Calculated properties

Q: What does GGA-PBE give for trigonal TiVMoN3 [P3m1, trigonal] (at 3 GPa)?
A: The atomic volume is 9.4 Å3/atom.

Experiment gives Cs3As (P63cm) at ambient pressure a volume of 46.77 Å³/atom (293 K, diffraction).
Task: estimate the DFT-LDA result for cubic Cs3As [Fm-3m, cubic] (at 2 GPa).
Answer: atomic volume 34.7 Å3/atom

Q: What does GGA-PBEsol give for rhombohedral Cd2PF [R-3m, rhombohedral] (at 10 GPa)?
A: The atomic volume is 14.8 Å3/atom.

Q: What does CHGNet 0.3.0 (machine-learned potential) give for trigonal Ba2TiVS6 [P-3m1, trigonal] (-0.75% biaxial strain in the (11-20) plane)?
A: The atomic volume is 22.6 Å3/atom.

Q: What does GGA-PBE give for monoclinic HfSe2 [P21/c, monoclinic]?
A: The atomic volume is 23.6 Å3/atom.

Task: estimate the GGA-PBEsol result for tetragonal SnSi7Ge8 [P-4m2, tetragonal].
Answer: atomic volume 22.2 Å3/atom

Task: estimate the rev-vdW-DF2 result for orthorhombic AuPF4 [Cmmm, orthorhombic] (remark: doubtful: it relaxed to a cell whose proportions differ from the given one's by over 8%).
Answer: atomic volume 16.1 Å3/atom

In the lab, MgF2 (P42/mnm) shows a volume of 10.73 Å³/atom (diffraction).
Q: What does PBEsol+D3 give for rutile MgF2 [P42/mnm, tetragonal]?
A: The atomic volume is 10.9 Å3/atom.